Computed values

SrPd2O6 (space group P-31m, No. 162) was studied in LDA, where its cell volume per atom equals 13 Å³ per atom.
Within HSE06, YHfZr6Cu4 (space group I4mm) is found to have a cell volume per atom of 20 Å³ per atom.
BaYTi2O6 (space group P4/mmm, No. 123) was studied in rSCAN, where its DOS within ~0.2 eV of EF equals 0.270 states/eV per atom.
TiNbCo4Ag2 (space group P-4m2, No. 115) was studied in LDA, where its formation energy from the elements equals 0.0 eV/atom.
Within vdW-DF2, rock-salt strontia (space group Fm-3m, No. 225) is found to have a hole eff. mass (directional harmonic avg.) of 0.887 m_0, a GH of 58.62 GPa, a polycrystalline Young's modulus (Hill) of 142.8 GPa, an elastic constant C11 of 166.2 GPa and an elastic constant C12 of 43.67 GPa. Experiment gives SrO (Fm-3m) a shear modulus of 58.7 GPa (300 K, Hill average of single-crystal elastic constants), a Young's modulus of 142.3 GPa (300 K, Hill average of single-crystal elastic constants), a C11 of 173 GPa (NaCl type, single crystal, 298 K) and a C12 of 45 GPa (ultrasonic pulse-echo).
Within MACE-MPA-0+D3(BJ) (machine-learned potential), C22H19NOSe (space group P1) is found to have a cell volume per atom of 11 Å³ per atom. When it is measured, the volume is 10.32 Å³/atom (100 K, diffraction).
Within HSE06, NiCu2Al4 (space group Cmmm) (on the lattice of IrCu2Al4) is found to have a compression modulus of 102 GPa.
Within WC, LuAu3As2 (space group C2/m, No. 12) (remark: doubtful: it includes the strain energy of another functional's geometry) is found to have a formation energy from the elements of -0.3 eV/atom.
Cu7Pb (space group I4/mmm, No. 139) (same cell size and shape as Fe7Pb) was studied in MACE-MPA-0 (machine-learned potential) (remark: doubtful: a control may not isolate what it is meant to, or may not be quite as described), where its elastic constant C44 equals -130.1 GPa.
Within HSE06, Al5Sb3Se3 (space group Pmm2) (+2.4% uniaxial strain along [010]) is found to have a cell volume per atom of 29 Å³ per atom.
Within r²SCAN, Nb3CoNi2Si3 (space group P3m1) (on the lattice of Hf3CoNi2Si3) is found to have an average nearest-neighbor distance ⟨dNN⟩ of 2.447 angstrom and an average Nb-site bond length (first coordination sphere) of 2.669 angstrom.
C10H10Br2N2 (space group P-1, No. 2) (at a pressure of 2 GPa) was studied in HISS, where its theoretical min. direct gap equals 2.339 eV.
Au3NO3Se (space group R3c, No. 161) was studied in PBEsol (remark: without LO-TO splitting), where its maximum zone-center phonon frequency (no LO-TO splitting) equals 741 cm⁻¹.
ScGa2InN4 (space group Pmm2) was studied in PBEsol, where its strong optical absorption onset E_onset at 10 μm⁻¹ equals 2.889 eV, its reflectance at 589 nm equals 23.66 %, its real part of the complex refractive index at 589 nm equals 2.873, its extinction coefficient at 589 nm equals 0.231, its real part of the complex refractive index at 193 nm equals 1.986 and its extinction coefficient at 193 nm equals 1.825.
Within MS-PBEl, ScRuZn5 (space group P4/mmm, No. 123) is found to have a DOS within ~0.2 eV of EF of 0.584 states/eV per atom.
CaAl2S4 (space group I422) was studied in PET-OMAD-S (machine-learned potential), where its cell volume per atom equals 21 Å³ per atom.
Within PET-OMat-S (machine-learned potential), Sc8Mn3SnN2 (space group Amm2, No. 38) (remark: without LO-TO splitting) is found to have a maximum zone-center phonon frequency (no LO-TO splitting) of 531 cm⁻¹.
BaZnBiSb (space group I4/mmm, No. 139) was studied in r²SCAN, where its compression modulus equals 39 GPa.
fluorine (space group Cmce, No. 64) was studied in r²SCAN+D3(BJ), where its cell volume per atom equals 14 Å³ per atom.
Within HSE06, K3AsP2 (space group C2/c, No. 15) (+0.8% axial strain in the [100] direction) is found to have a theoretical min. direct gap of 1.273 eV.
Ag4Sn (space group C2/m, No. 12) (biaxially strained by +1.2% in the (100) plane) was studied in r²SCAN, where its maximum distance from Ag to its first-shell neighbors equals 3.021 angstrom and its perpendicular strain ε⊥ along the (100) normal equals -1.679 %.
URh2Si2 (space group I4/mmm, No. 139) (+3.6% biaxial strain in (110), no Poisson relaxation) was studied in PBEsol, where its DOS within ~0.4 eV of EF equals 1.586 states/eV per atom, its largest on-site spin moment equals 1.900 μB, its energy relative to the unstrained structure equals 54.57 meV/atom and its mean in-plane stress σ∥ (positive = tensile) equals 13.69 GPa. When unstrained URh2Si2 (ThCr2Si2 type, I4/mmm) is measured, the ordered moment is 2 μB (for U).
ScAuSn (space group P63/mmc, No. 194) was studied in WC, where its DOS within ~0.2 eV of EF equals 0.400 states/eV per atom.
Within MACE-MPA-0 (machine-learned potential), Mn5Ni6Al (space group Immm, No. 71) is found to have a cell volume per atom of 13 Å³ per atom.
Sc3Cu4 (space group I4/mmm, No. 139) (+1.6% biaxial strain in (001), no Poisson relaxation) was studied in GAM, where its DOS within ~0.2 eV of EF equals 0.844 states/eV per atom, its spin polarisation of the electronic states near the Fermi level equals 15.54 % and its largest on-site spin moment equals 0.147 μB.
Within SevenNet-l3i5 (machine-learned potential), Cs2YScSe4 (space group P-3m1, No. 164) is found to have a formation energy from the elements of -1.7 eV/atom.
Within r²SCAN, monoclinic NiCo2Se4 is found to have a DOS within ~0.2 eV of EF of 0.547 states/eV per atom.
Within AM05, Pt3AlNi4 (space group Pmm2, No. 25) is found to have a magnetic moment per atom of 0.3 μB per atom.
Within r²SCAN, Ag2InF5 (space group Cmcm, No. 63) (+1% biaxial strain in (010), no Poisson relaxation) is found to have an effective mass of electrons of 0.51 m_0.
Within PBEsol+SOC, KRhF6 (space group R-3, No. 148) (biaxially strained by +2% in the (10-10) plane) is found to have a magnetic moment per atom of 0.2 μB per atom.
Within PBEsol, TiNb4C4 (space group I4/m, No. 87) (+1% axial strain in the [110] direction) is found to have a theoretical bandgap of 0.0 eV.
Within PBEsol, Ti2Pt3Rh3 (space group R-3m, No. 166) is found to have a theoretical bandgap of 0.0 eV.